Computed values

According to DFT-PBEsol, the SrCa2F6(10-10) surface (P-3m1, no. 164) (10.2 Å film) has a calculated band gap of 5.91 eV.
At the DFT-HSE06 level, a sheet of ZrSnS4 shows a calculated band gap of 1.12 eV.
At the DFT-PBE level, HfCu (Pm-3m, no. 221) shows a calculated band gap of 0.00 eV.
According to DFT-HSE06, a sheet of Bi3Sb3Se3TeS5 has a calculated band gap of 1.28 eV.
According to DFT-PBE, the BaCuRuAs2(100) surface (I-4m2, no. 119) (4.1 Å film) has a calculated band gap of 0.00 eV.
At the DFT-HSE06 level, the (11-20) surface of CdHgZnSe3 (P3m1) (10.5 Å film) shows a calculated band gap of 1.87 eV.
According to DFT-r2SCAN, Ag2P2Te3S3 (Cm, no. 8) has a calculated band gap of 0.82 eV.
When TiO2 (TiO2 (B), C2/m) is measured, the band gap is 3.0 eV (n-type). According to DFT-PBEsol, the (001) face of titanium(IV) oxide(B) (12.5 Å film) has a calculated band gap of 2.52 eV.
According to DFT-HSE06, Ge2TeSe (R3m, no. 160) has a calculated band gap of 0.62 eV.
According to HSE06@PBE, a 2D sheet of Ge2Sb2Se5 (P-3m1, no. 164) (2 layers) has a calculated band gap of 0.55 eV.
At the DFT-PBEsol level, Sn3SiO8 (Cmmm) shows a calculated band gap of 1.25 eV.
Measurements on GaP0.5As0.5 (alloy, F-43m) find a band gap of 2.05 eV. At the PBE+D3(BJ) level, CuPt-ordered Ga2PAs (R3m, no. 160) shows a calculated band gap of 0.91 eV.
At the PBE0 level, the InGa2PAs2(11-20) surface (P3m1, no. 156) (4.1 Å film) shows a calculated band gap of 2.99 eV.
According to DFT-PBEsol, the (010) surface of MgZn2S3 (Cc) (11.5 Å film) has a calculated band gap of 2.97 eV.
Measurements on GeS (Pnma) find a band gap of 1.6 eV (nanostructure, 60 layers, absorption edge). According to PBE0@PBE, a 2D sheet of orthorhombic germanium(II) sulfide (Pnma, no. 62) (3 layers) has a calculated band gap of 2.60 eV.
According to DFT-PBE, a (11-20)-cut slab of CoFe (about 9 Å thick) (remark: doubtful) has a calculated band gap of 0.00 eV.
At the DFT-HSE06 level, GeSb2SeTe3 (R3m, no. 160) shows a calculated band gap of 0.52 eV.
When bulk ZnS (phase not stated) is measured, the band gap is 3.67 eV (bulk). At the DFT-HSE06 level, the (11-20) surface of 9R-ZnS (R3m) (5.6 Å film) shows a calculated band gap of 3.88 eV.
At the DFT-PBE level, the (100) surface of Li3PSe4 (I-42m) (14.9 Å film) shows a calculated band gap of 1.34 eV.
At the DFT-r2SCAN level, a sheet of BiSbSe2Te shows a calculated band gap of 1.12 eV.
At the DFT-PBEsol level, the Pt2Al3(0001) surface (P-3m1, no. 164) (5.2 Å film) shows a calculated band gap of 0.00 eV.
According to HSE06+D3(BJ)-ATM, InGaSbBi (R3m, no. 160) has a calculated band gap of 0.00 eV.
As measured, MoTe2 (P63/mmc) has an optical gap of 1.19 eV (film, 1 layer, 2 K, photoluminescence). According to rev-vdW-DF2, a sheet of 3R-MoTe2 (R3m) (4 layers) has a calculated band gap of 0.80 eV.
Experiment gives bulk HfS3 (ZrSe3 type, P21/m) an optical gap of 1.95 eV (diffuse reflectance spectroscopy). At the HSE06@PBE level, a 2D sheet of hafnium trisulphide (P2_1/m, no. 11) (1 layer) shows a calculated band gap of 2.03 eV.
According to HSEsol, YSc2InN4 (I-4m2, no. 119) has a calculated band gap of 1.69 eV.
According to DFT-r2SCAN, NaBa2O6Cl (Fm-3m) has a calculated band gap of 1.49 eV.
When Nb3As (Ti3P type, P42/n) is measured, the band gap is 0 eV (a metal, no gap). According to DFT-r2SCAN, Nb3As (Pm-3n, no. 223) has a calculated band gap of 0.00 eV.
According to DFT (LDA), YScN2 (Pmmn) has a calculated band gap of 0.00 eV.
At the HSE06@PBE level, the cubic strontium difluoride(311) surface (10.6 Å film) shows a calculated band gap of 7.38 eV.
Experiment gives In0.75Ga0.25P (P63mc) a band gap of 1.6 eV (nanostructure, 10 K, photoluminescence assigned to band-to-band emission). At the GW (G₀W₀@PBE) level, In3GaP4 (P-43m, no. 215) shows a calculated band gap of 1.39 eV.
Experiment gives Li2SrGeS4 (I-42m) a band gap of 3.75 eV (powder, optical absorption edge). At the r²SCAN0 level, Li2SrGeS4 (I-42m, no. 121) shows a calculated band gap of 4.15 eV.
According to DFT-PBE, ScMgAlO4 (Imma) has a calculated band gap of 4.34 eV.